First-principles data

compound	space group	case	method	remark	result	experiment
Cu4Ba4TeSSe4	P-1	-	DFT-r2SCAN	-	lattice constant a 6.624 Å; lattice constant b 7.371 Å; lattice constant c 8.547 Å; density 5.867 g/cm³; mean distance to the nearest neighbour 2.655 Å	-
Ga2Pt2ScIn	P-3m1	-	DFT-r2SCAN	-	lattice constant a 4.390 Å; lattice constant c 6.251 Å; density 10.97 g/cm³; mean distance to the nearest neighbour 2.673 Å; shortest distance from Pt to its first shell of neighbours 2.539 Å; longest distance from Pt to its first shell of neighbours 3.378 Å	-
In3Ni4Ti	I4/mmm	-	DFT-r2SCAN	-	lattice constant a 4.355 Å; lattice constant c 12.33 Å; density 8.908 g/cm³; mean distance to the nearest neighbour 2.635 Å	-
In7Te10	R32	(0001) plane strained biaxially by -0.75%	DFT-r2SCAN	-	lattice constant a 15.15 Å; lattice constant c 19.27 Å; density 5.406 g/cm³; mean distance to the nearest neighbour 2.788 Å; shortest distance from Te to its first shell of neighbours 2.745 Å; longest distance from Te to its first shell of neighbours 2.870 Å	unstrained In7Te10 (R32): a = 14.873, c = 18.91 Å (diffraction)
Sn3Pd	Cmce	(100) plane strained biaxially by +3%	DFT-r2SCAN	-	lattice constant a 16.91 Å; lattice constant b 6.704 Å; lattice constant c 6.729 Å; density 8.053 g/cm³; mean distance to the nearest neighbour 2.858 Å; shortest distance from Pd to its first shell of neighbours 2.839 Å	Sn3Pd (Cmce): a = 17.147, b = 6.458, c = 6.488 Å (diffraction, on the paper's own axes)
C19H14F6N2	P-1	under an applied pressure of 0.5 GPa	HSE06+D3	-	lattice constant a 8.997 Å; lattice constant b 8.884 Å; lattice constant c 11.24 Å; density 1.595 g/cm³; mean distance to the nearest neighbour 1.188 Å; shortest distance from C to its first shell of neighbours 1.076 Å	C19H14F6N2 (P-1): a = 8.858, b = 9.351, c = 11.404 Å (single crystal, 90 K, single-crystal X-ray diffraction, on the paper's own axes)
Al4RuNi2	R3m	-	DFT-r2SCAN	-	lattice constant a 2.761 Å; lattice constant c 42.80 Å; density 5.755 g/cm³; mean distance to the nearest neighbour 2.475 Å	-
BaNi3	R-3m	+3% biaxial strain in the (0001) plane	DFT-r2SCAN	-	lattice constant a 4.208 Å; lattice constant c 15.77 Å; density 6.454 g/cm³; mean distance to the nearest neighbour 2.533 Å; shortest distance from Ni to its first shell of neighbours 2.437 Å; longest distance from Ni to its first shell of neighbours 2.460 Å	-
La3YSc2O6	C2/m	+0.5% uniaxial strain along [001]	DFT-r2SCAN	-	lattice constant a 6.651 Å; lattice constant b 11.48 Å; lattice constant c 6.678 Å; density 4.785 g/cm³; mean distance to the nearest neighbour 2.156 Å; shortest distance from Y to its first shell of neighbours 2.145 Å	-
AgBaAsS4	I-4	-	DFT-HSE06	-	lattice constant a 7.126 Å; lattice constant c 8.572 Å; density 3.421 g/cm³; mean distance to the nearest neighbour 2.358 Å	-
SrCaIrPtSn4	Amm2	+0.5% biaxial strain in the (001) plane	DFT-r2SCAN	-	lattice constant a 7.684 Å; lattice constant b 4.395 Å; lattice constant c 11.26 Å; density 8.649 g/cm³; mean distance to the nearest neighbour 2.848 Å; shortest distance from Sr to its first shell of neighbours 3.122 Å	-
In3Ga4AlN8	Pm	-	DFT-r2SCAN	-	lattice constant a 5.387 Å; lattice constant b 3.300 Å; lattice constant c 11.52 Å; density 6.182 g/cm³; mean distance to the nearest neighbour 1.966 Å; β of the conventional cell 90.17 °	-
C28H24N2O4S4	P-1	under an applied pressure of 3 GPa	r2SCAN+D3(BJ)	-	lattice constant a 4.467 Å; lattice constant b 10.54 Å; lattice constant c 12.14 Å; density 1.769 g/cm³; mean distance to the nearest neighbour 1.200 Å; shortest distance from H to its first shell of neighbours 1.077 Å	-
Sc3GeN2	P6_3/mmc	under an applied pressure of 6 GPa	DFT-r2SCAN	-	lattice constant a 3.187 Å; lattice constant c 18.50 Å; density 4.808 g/cm³; mean distance to the nearest neighbour 2.298 Å; shortest distance from Ge to its first shell of neighbours 2.824 Å; longest distance from Ge to its first shell of neighbours 3.187 Å	-
Al3CuRh4	R-3m	-	DFT-r2SCAN	-	lattice constant a 4.193 Å; lattice constant c 20.59 Å; density 8.837 g/cm³; mean distance to the nearest neighbour 2.547 Å; shortest distance from Al to its first shell of neighbours 2.533 Å; longest distance from Al to its first shell of neighbours 2.998 Å	-
BiY2Te	R-3m	-	DFT-r2SCAN	-	lattice constant a 4.425 Å; lattice constant c 21.57 Å; density 7.005 g/cm³; mean distance to the nearest neighbour 3.117 Å	-
Ti5Mo4Ir	P4/mmm	-	DFT-PBEsol	-	lattice constant a 3.098 Å; lattice constant c 15.73 Å; density 8.967 g/cm³; mean distance to the nearest neighbour 2.691 Å	-
UAsTe	P4/nmm	+3% biaxial strain in the (001) plane	DFT-PBEsol	-	lattice constant a 4.194 Å; lattice constant c 8.329 Å; density 9.988 g/cm³; mean distance to the nearest neighbour 3.003 Å; shortest distance from As to its first shell of neighbours 2.942 Å; longest distance from As to its first shell of neighbours 2.965 Å	unstrained UAsTe (UGeTe type, I4/mmm): density 9.836 g/cm³ (X-ray diffraction); unstrained UAsTe (P4/nmm): a = 4.167, c = 8.764 Å (diffraction)
SiH4	C2/c	under an applied pressure of 2 GPa	HSE06+D3	doubtful: two programs disagree under rev-vdW-DF2	lattice constant a 7.735 Å; lattice constant b 4.047 Å; lattice constant c 7.461 Å; change in volume -23.71 %	-
Ag2Ge3	P6_3/mmc	-	DFT-PBEsol	-	lattice constant a 4.148 Å; lattice constant c 13.09 Å; density 7.383 g/cm³; mean distance to the nearest neighbour 2.677 Å	-
BiSc8SbTe6	Fmm2	uniaxial strain ∥ [010]: +2%	DFT-r2SCAN	-	lattice constant a 8.347 Å; lattice constant b 13.88 Å; lattice constant c 14.45 Å; density 5.774 g/cm³; mean distance to the nearest neighbour 2.945 Å; shortest distance from Bi to its first shell of neighbours 2.975 Å	-
ZnCdTe2	R3m	-	DFT-PBEsol	-	lattice constant a 4.421 Å; lattice constant c 21.80 Å; density 5.845 g/cm³; mean distance to the nearest neighbour 2.670 Å; shortest distance from Cd to its first shell of neighbours 2.764 Å; longest distance from Cd to its first shell of neighbours 2.789 Å	-
Al2CuPd6	Fmmm	-	DFT-r2SCAN	-	lattice constant a 4.073 Å; lattice constant b 10.23 Å; lattice constant c 12.20 Å; density 9.886 g/cm³; mean distance to the nearest neighbour 2.543 Å	-
Sn3Sc4Ge	Pmm2	uniaxial strain ∥ [001]: -3%	DFT-r2SCAN	-	lattice constant a 4.053 Å; lattice constant b 4.236 Å; lattice constant c 10.35 Å; density 5.688 g/cm³; mean distance to the nearest neighbour 2.809 Å; shortest distance from Sn to its first shell of neighbours 2.812 Å	-
CuO2	R-3m	-	r2SCAN+D3(BJ)	-	lattice constant a 2.903 Å; lattice constant c 11.93 Å; density 5.468 g/cm³; mean distance to the nearest neighbour 1.919 Å	-
Ni4CoY2Si3	P-4m2	under an applied pressure of 4 GPa	DFT-PBEsol	-	lattice constant a 3.857 Å; lattice constant c 9.416 Å; density 6.587 g/cm³; mean distance to the nearest neighbour 2.406 Å; shortest distance from Si to its first shell of neighbours 2.260 Å; longest distance from Si to its first shell of neighbours 2.287 Å	-
SnAg4SiS2Te4	Cm	uniaxial strain ∥ [010]: +3.6%	DFT-HSE06	-	lattice constant a 7.358 Å; lattice constant b 13.86 Å; lattice constant c 6.823 Å; density 5.506 g/cm³; mean distance to the nearest neighbour 2.501 Å; shortest distance from Si to its first shell of neighbours 2.184 Å	-
Fe3CoAl4	P4/mmm	-	DFT-PBEsol	-	lattice constant a 2.838 Å; lattice constant c 11.37 Å; density 6.065 g/cm³; mean distance to the nearest neighbour 2.458 Å; shortest distance from Co to its first shell of neighbours 2.460 Å; longest distance from Co to its first shell of neighbours 2.460 Å	-
AlGa2InP4	P-42m	-	DFT-r2SCAN	-	lattice constant a 5.562 Å; lattice constant c 5.581 Å; density 3.897 g/cm³; mean distance to the nearest neighbour 2.395 Å	-
Bi4Sn4RbCs3	Cm	uniaxial strain ∥ [001]: -1.5%	DFT-r2SCAN	-	lattice constant a 29.48 Å; lattice constant b 4.642 Å; lattice constant c 7.842 Å; density 5.761 g/cm³; mean distance to the nearest neighbour 3.281 Å; shortest distance from Rb to its first shell of neighbours 3.809 Å	-
Zn2Cd5Se7	R3m	-	DFT-r2SCAN	-	lattice constant a 4.235 Å; lattice constant c 73.24 Å; density 5.454 g/cm³; mean distance to the nearest neighbour 2.568 Å	-
PtPd	Pmmn	-	DFT-PBEsol	-	lattice constant a 2.748 Å; lattice constant b 3.893 Å; lattice constant c 5.509 Å; density 16.99 g/cm³; mean distance to the nearest neighbour 2.748 Å	-